Computed values

At the HSE level, Ag1 Fe2 Se2 (space group I4/mmm) (with the lattice vectors of Fe₂TlSe₂) shows a largest single-site spin moment (m_max) of 3.152 μB.
According to HSE, Ti2NbVO8 (space group P2/m) has a largest single-site spin moment (m_max) of 1.814 μB.
According to SCAN+rVV10, Ag1 Ba2 Fe2 N3 (space group Cc) has a largest single-site spin moment (m_max) of 2.935 μB.
In experiments on unstrained FeTiO3 (R-3), the ordered moment is 4 μB (for Fe, approximate, neutron diffraction). At the GGA-PBEsol level, FeTiO3 (space group Pnma) (on the lattice of CdTiO3) shows a largest single-site spin moment (m_max) of 3.622 μB.
According to GGA-PBEsol, Au3 Er1 Li2 (space group P4/mmm) (remark: not the ground state) has a largest single-site spin moment (m_max) of 2.424 μB.
According to SCAN, Cs1 Fe1 I1 O6 (space group P312) (external pressure of 5 GPa) has a largest single-site spin moment (m_max) of 1.647 μB.
At the WC level, Co1 Rh4 Ti5 (space group P4/mmm) (remark: doubtful) shows a largest single-site spin moment (m_max) of 0.631 μB.
According to r²SCAN, Ba2 Cu1 O7 Si2 (space group P4̄2₁m) (external pressure of 2 GPa) has a largest single-site spin moment (m_max) of 0.700 μB.
At the r²SCAN level, Ag1 I1 Ni2 O6 (space group R3) (remark: not the ground state) shows a largest single-site spin moment (m_max) of 1.698 μB.
According to HSE, Au1 F6 Ru1 (space group R3̄m) has a largest single-site spin moment (m_max) of 1.901 μB.
At the M08-HX level, Cl6 Cr1 Mg1 Rb1 (space group P312) shows a largest single-site spin moment (m_max) of 3.075 μB.
At the HSE level, Cr1 Ga1 (space group Fd3̄m) (with the lattice vectors of CrAl) shows a largest single-site spin moment (m_max) of 3.786 μB.
According to GGA-PBEsol, Fe7 Mn3 Ni2 Pd2 (space group P4mm) (remark: doubtful: the cells may be in different spin or electronic states, so their differences needn't come from the stated change) has a largest single-site spin moment (m_max) of 2.719 μB.
At the r²SCAN level, Mg2ZnCoF8 (space group P-1) shows a largest single-site spin moment (m_max) of 2.767 μB.
According to GGA-PBEsol, Cr4 Cu1 In1 Se8 (space group F4̄3m) (moments at tetrahedral angles) has a largest single-site spin moment (m_max) of 2.786 μB and an energy relative to the ferromagnetically initialized state of 33.49 meV per Cr atom.
At the HSE level, Al1 Cr3 Fe1 Se8 Zn1 (space group R3m) (remark: not the ground state) shows a largest single-site spin moment (m_max) of 3.503 μB.
At the N12 level, C12H12Cl4CuN2 (space group P-1) shows a largest single-site spin moment (m_max) of 0.442 μB.
According to rev-vdW-DF2, NiRe₂O₈ (nickel(II) perrhenate) (space group P3̄) (moments aligned in the same direction) has a largest single-site spin moment (m_max) of 1.577 μB.
At the r²SCAN+D3(BJ) level, S1 Se1 V1 (space group Cm) shows a largest single-site spin moment (m_max) of 1.066 μB.
At the r²SCAN level, wolframite-type MnMoO4 (space group P2/c) (-2.25% biaxial strain in the (001) plane) shows a largest single-site spin moment (m_max) of 4.335 μB, an E_strain of 7.941 meV per atom and an average in-plane stress (tensile positive) of -5.082 GPa.
At the RS-DDH level, Cs1 F6 Fe1 (space group R3̄) shows a largest single-site spin moment (m_max) of 2.846 μB.
According to PBEsol+SOC, F5 Ga1 Ni1 (space group Immm) has a largest single-site spin moment (m_max) of 1.710 μB and a maximum absolute site-resolved orbital moment m_orb of 0.226 μB.
According to GGA-PBEsol, VSnO4 (space group Pmc21) has a largest single-site spin moment (m_max) of 0.851 μB.
When unstrained NiSeO3 (perovskite, Pnma) is measured, the ordered moment is 2.11 μB (for Ni, 2.3 K, neutron powder diffraction). According to GGA-PBEsol, NiSeO₃ (nickel(II) selenite) (space group Pnma) (-4.5% (001) biaxial strain, out-of-plane dimension fixed) (remark: not the ground state) has a largest single-site spin moment (m_max) of 1.560 μB, an E_strain of 37.91 meV per atom and an average in-plane stress (tensile positive) of -14.30 GPa.
According to PBE0, Cd1 Mn1 Se2 (space group Cm) (biaxially strained by +0.8% in the (001) plane) has a largest single-site spin moment (m_max) of 4.475 μB.
At the r²SCAN-L level, Al1 In2 O6 V1 (space group R3) shows a largest single-site spin moment (m_max) of 1.815 μB.
At the DSH level, Ca1 I4 V1 (space group P2/m) shows a largest single-site spin moment (m_max) of 2.736 μB.
Measurements on Cu1 Fe1 O3 S1 Sr2 (P4/nmm) find an ordered moment of 3.42 μB (for Fe, 1.5 K, neutron powder diffraction). At the HSE level, Cu1 Fe1 O3 S1 Sr2 (space group P4/nmm) shows a largest single-site spin moment (m_max) of 4.152 μB.
At the HSE level, Ba1 O8 V3 (space group P2₁/m) shows a largest single-site spin moment (m_max) of 0.983 μB.
At the HSE level, Cr1 In1 O2 (space group C2/m) (biaxially strained by +1.5% in the (010) plane) shows a largest single-site spin moment (m_max) of 2.866 μB.
According to HSEsol, NiGeF4 (space group Pmn21) has a largest single-site spin moment (m_max) of 1.789 μB.
According to HSE, CsTiSe2 (space group C2/c) (-3% biaxial strain in the (100) plane, other dimensions held) has a largest single-site spin moment (m_max) of 0.899 μB, an E_strain of 10.35 meV per atom and an average in-plane stress (tensile positive) of -1.479 GPa.